Simulation summary

Within HSE06, the (110) surface of SrY3In2 (Pmc21) (9.3 Å film) is found to have a computed electronic band gap of 0.0 eV.
Within HSE12s, orthorhombic Ti3W(001) surface (Cmcm) (8.8 Å thick layer) is found to have a computed electronic band gap of 0.0 eV.
A 2D form of hexagonal BiSeBr (bismuth selenobromide) (P63mc) (1-layer-thick film) was studied in HSE06+D3, where its computed electronic band gap equals 2.2 eV. Experiment gives bulk BiSeBr (Pnma) a band gap of 1.5 eV (experimental value quoted from Springer Materials).
The (11-20) surface of BaSrSeTe (R3m) (11.6 Å film) was studied in PBEsol, where its computed electronic band gap equals 1.4 eV.
orthorhombic HfZr3Mo2Si4 (Amm2) was studied in HISS, where its computed electronic band gap equals 0.0 eV.
tetragonal MgZr2Ir3 (P4/mmm) was studied in PBEsol, where its computed electronic band gap equals 0.0 eV.
Within HSE06, the (11-20) surface of Ti4AlSnC2 (P-6m2) (4.6 Å film) is found to have a computed electronic band gap of 0.0 eV.
CsAu2F7 (C2/c) was studied in HISS+SOC, where its computed electronic band gap equals 5.2 eV.
monoclinic InGaB2As4 (Cm) was studied in HSE06, where its computed electronic band gap equals 0.9 eV.
Within HISS, rhombohedral CuAg2Sn3Sb3 (R3) is found to have a computed electronic band gap of 0.0 eV.
Within HISS, orthorhombic FeNi2(001) surface (Cmcm) (7.0 Å thick layer) is found to have a computed electronic band gap of 0.0 eV.
Within LDA+SOC, rhombohedral BeHgS2(11-20) surface (R3m) (9.3 Å thick layer) is found to have a computed electronic band gap of 1.4 eV.